Calculated properties

[GW (G0W0@PBE)] wurtzite AlP (space group P63mc), at 4 GPa: calculated energy gap = 2.75 eV; vs lab value: AlP (F-43m) at ambient pressure: band gap 2.45 eV (300 K)
[PBE] Zn4GeSiO8 (space group I-4, #82) (remark: doubtful: it includes the strain energy of another functional's geometry): formation energy from the elements = -1.76 eV/atom
[LDA] Co3Ni3Cd2N2 (space group Pmmm): density of states N(E) averaged over approximately E_F ± 0.2 eV = 0.921 states/eV per atom, spin polarization around the Fermi energy = -6.13 %, highest spin moment of any atom = 0.712 μB
[PW91] Fe2PI (space group P-6m2, #187): total magnetic moment per atom = 1.15 μB per atom
[PBEsol] InAlN2 (space group Pna21, #33) (remark: doubtful: it includes the strain energy of another functional's geometry): relative energy E_rel (reference: P3m1 structure) = -100.6 meV atom⁻¹
[PBEsol] InSbSe2Te (space group R3m, #160), constrained to the BiSbSe2Te lattice: calculated energy gap = 0.41 eV
[PBE] Hf2TiS6, sheet, +0.75% biaxial strain in its plane: strain-induced change in total energy = 1.265 meV atom⁻¹, mean in-plane stress (σ_xx + σ_yy)/2 (negative in compression) = 0.724 N/m
[HSE06@PBE] Ruddlesden–Popper Li2SrNb2O7 (space group I4/mmm, #139), +1% isotropic strain within the (001) plane: calculated energy gap = 3.52 eV
[PBE] AuCuSn2 (space group Pmma), -3% uniaxial strain along [010]: length of lattice vector a = 5.459 Å, unit-cell parameter b = 4.096 Å, c-axis lattice parameter = 7.696 Å, D_calc = 9.610 g/cm^3, mean NN distance = 2.720 Å, shortest center-to-vertex distance in the Au coordination polyhedron = 2.729 Å
[PBEsol] TaNbCN (space group Pmm2, #25), +1.2% isotropic strain within the (010) plane: density of states N(E) averaged over approximately E_F ± 0.2 eV = 0.533 states/eV per atom, ⟨v_F⟩ = 3.755 10⁵ m/s, strain-induced change in total energy = 7.194 meV atom⁻¹, mean in-plane stress (negative in compression) = 8.478 GPa
[r2SCAN] NbW2TaSi5 (space group Cm, #8): average distance from the Ta site to its 10 nearest neighbors = 2.781 Å
[PBE] NiP2S4 (space group C2/m, #12), constrained to the NiV2S4 lattice: density of states N(E) averaged over approximately E_F ± 0.2 eV = 0.401 states/eV per atom
[PBEsol] WC (space group P63mc, #186), -2% isotropic strain within the (0001) plane: V/N = 12.2 Å^3/atom; vs lab value: unstrained WC (P-6m2): volume 10.38 Å³/atom (300 K, diffraction)
[PBE] PrMnCu10 (space group Cmmm): length of lattice vector a = 11.67 Å, unit-cell parameter b = 11.75 Å, c-axis lattice parameter = 4.966 Å
[MACE-MPA-0 (machine-learned potential)] GeSiO4 (space group C2221, #20), +1% isotropic strain within the (010) plane: V/N = 16.0 Å^3/atom
[LDA] PtAgCuAl (space group F-43m, #216), constrained to the NiAgCuAl lattice: density of states N(E) averaged over approximately E_F ± 0.2 eV = 0.289 states/eV per atom, ⟨v_F⟩ = 11.32 10⁵ m/s
[PBEsol] PbRuO3 (space group Pm-3m, #221): formation energy from the elements = -1.02 eV/atom
[vdW-DF-C09] rock-salt CsCl (space group Fm-3m): calculated energy gap = 5.05 eV; vs lab value: CsCl (CsCl type, Pm-3m): band gap 8.3 eV (mostly low-temperature values)
[PBE+D3] Al2B4N5As (space group P3m1): density of states N(E) averaged over approximately E_F ± 0.4 eV = 0.153 states/eV per atom
[RPBE] MnRhNiSn (space group F-43m, #216): total magnetic moment per atom = 1.12 μB per atom; vs lab value: MnRhNiSn (L2_1 Heusler, Fm-3m): saturation moment per atom 1.01 μB
[MACE-MPA-0 (machine-learned potential)] Al3PAsSb (space group Cm, #8): K_0 = 74 GPa
[PBE] Pd2Na (space group P63/mmc, #194), +2.4% isotropic strain within the (0001) plane: length of lattice vector a = 5.504 Å, c-axis lattice parameter = 17.30 Å, D_calc = 6.902 g/cm^3, mean NN distance = 2.838 Å, shortest center-to-vertex distance in the Pd coordination polyhedron = 2.671 Å, d_max from Pd to its first coordination shell = 2.787 Å
[PBE0+D3(BJ)] BiScAl2O6 (space group P21/c, #14): calculated min. direct gap = 3.675 eV
[GFN1-xTB (tight binding)] SnGeSi (space group Imm2, #44), -1.6% isotropic strain within the (100) plane: strain-induced change in total energy = 4.488 meV atom⁻¹, mean in-plane stress (negative in compression) = -1.596 GPa